[WC] Ga in Cmcm, under 12 GPa: theoretical band gap E_g = 0.00 eV [experimental value: Ga (phase not stated) at ambient pressure: band gap = 0 eV (a metal, no gap)]
[r2SCANh] RbTaF₆ in Fm3̄m, uniaxial [111] strain of +3%: theoretical band gap E_g = 8.29 eV
[hybrid DFT (HSE06)] PbBr2 in P3m1: theoretical band gap E_g = 3.45 eV [experimental value: PbBr2 (Pnma): band gap = 4.1 eV (8 K, two-photon excitation spectroscopy)]
[DD-PBE0] Li₃MoO₃F₃ in R3, -1% isotropic strain within the (0001) plane: theoretical band gap E_g = 7.30 eV
[hybrid DFT (HSE06)] Ti2InGa in P4/mmm, on the lattice of Ti2InAl: theoretical band gap E_g = 0.00 eV
[r2SCAN+D3(BJ)-ATM] Zr₃Mo in Cmmm, at the lattice parameters of Ta₃Mo: theoretical band gap E_g = 0.00 eV
[hybrid DFT (HSE06)] ordered Mg₀.₄Cd₀.₆S₀.₂Se₀.₈ in Imm2: theoretical band gap E_g = 2.31 eV
[evGW0@r2SCAN] ordered Cd₀.₅Zn₀.₅Te in R3m: theoretical band gap E_g = 1.94 eV
[hybrid DFT (HSE06)] ZnGePAs in R3m, under 2 GPa: theoretical band gap E_g = 0.00 eV
[vdW-DF3-opt1] ordered YSc₀.₅In₀.₅N₂ in Pmmm: theoretical band gap E_g = 0.68 eV
[evGW@r2SCAN] RbAlAsH in P3m1: theoretical band gap E_g = 3.73 eV
[TASK] CdAs₂ in I4₁22, uniaxial [110] strain of -0.8%: theoretical band gap E_g = 0.93 eV [experimental value: unstrained CdAs2 (I4122): band gap = 1.0 eV (298 K)]
[DFT (r2SCAN)] Ga₆As₅Sb in P3m1 (remark: doubtful: the gap is so narrow that the bands may be crossed or inverted): theoretical band gap E_g = 0.03 eV
[DD-RSH-CAM+SOC] ordered ScHf₀.₅Zr₀.₅NO₂ in C2: theoretical band gap E_g = 4.16 eV
[DFT (r2SCAN)] Nb₅Ag in P4/mmm: theoretical band gap E_g = 0.00 eV
[DFT (LDA)] ZrIr₂Zn in P4/mmm, -0.75% isotropic strain within the (110) plane: theoretical band gap E_g = 0.00 eV